DFT-HSE06 gives wolframite-type scandium orthotantalate (P2/c) (uniaxial strain ∥ [010]: -2%) a volume of 12 Å³ per atom.

r2SCAN+SOC predicts that Zn2Hg4Se5Te (P3m1) (under biaxial strain of +2% in the (10-10) plane) has a volume of 28 Å³ per atom.

DFT-r2SCAN gives TiAu4Ag (C2/m) a volume of 17 Å³ per atom.

DFT-PBEsol predicts that ordered Si0.5Ge0.5 (P63mc) (under biaxial strain of +1% in the (10-10) plane) has a volume of 22 Å³ per atom.

DFT-HSE06 predicts that GaGeAs (R-3m) has a volume of 23 Å³ per atom.

DFT-PBEsol gives YPdZnGe2 (I-4m2) a volume of 18 Å³ per atom.

HSE06+D3(BJ) gives BiSeCl (P63mc) a volume of 28 Å³ per atom.

DFT-PBEsol gives ordered CuIn0.5Ga0.5O2 (Pmma) a volume of 12 Å³ per atom.

HSE12s predicts that ordered Sn0.5Ge0.5Se0.5Te0.5 (P4mm) (at 1.5 gigapascals) (remark: doubtful: the cell's symmetry or starting geometry may have kept it from a lower structure) has a volume of 27 Å³ per atom.

DFT-r2SCAN gives Ag4S3O3 (P1) a volume of 17 Å³ per atom.

DFT-r2SCAN predicts that ferroelectric lithium metatantalate has a volume of 11 Å³ per atom. Experiment gives LiTaO3 (R3c) a volume of 10.57 Å³/atom (293 K, diffraction).

DFT-r2SCAN gives LaPdSn (P63/mmc) a volume of 25 Å³ per atom.

WC gives pyrite-type germanium(IV) oxide a volume of 9 Å³ per atom. Measurements on GeO2 (P42/mnm) find a volume of 9.22 Å³/atom (diffraction).

PET-OMat-S (machine-learned potential) gives ordered In0.75Ga0.25Se0.25S0.75 (Pm) (under biaxial strain of -3% in the (001) plane) a volume of 26 Å³ per atom.

r2SCAN+D3(BJ) predicts that LaBr3 (Cmcm) has a volume of 31 Å³ per atom. Experimentally, LaBr3 (P63/m) has a volume of 30.98 Å³/atom (diffraction).

DFT-r2SCAN predicts that Sc4GaB3O12 (P-1) has a volume of 12 Å³ per atom.

rigid-ion Morse (force field) gives dicalcium stannate (Ca2SnO4) (Pbam) (at 12 gigapascals) a volume of 12 Å³ per atom. When Ca2SnO4 (Pbam) at ambient pressure is measured, the volume is 13.02 Å³/atom (diffraction).

SevenNet-l3i5 (machine-learned potential) predicts that YCuSnSe2S (Cc) (under biaxial strain of -1.2% in the (100) plane) has a volume of 24 Å³ per atom.

SevenNet-l3i5 (machine-learned potential) gives La2PtAgZn4 (Amm2) a volume of 21 Å³ per atom.

DFT-PBEsol gives Ti2PtNiCu2Al2 (P-4m2) a volume of 13 Å³ per atom.

DFT-PBEsol predicts that CuSbS (Pmn21) has a volume of 19 Å³ per atom.

DFT-r2SCAN gives ordered YSc0.5In0.5N2 (Cmmm) (at 8 gigapascals) a volume of 13 Å³ per atom.

PET-OMAD-S (machine-learned potential) predicts that LaZnAl (Imma) has a volume of 21 Å³ per atom.

DFT-PBEsol gives Zn2Cd2SSeTe2 (Fmm2) a volume of 27 Å³ per atom.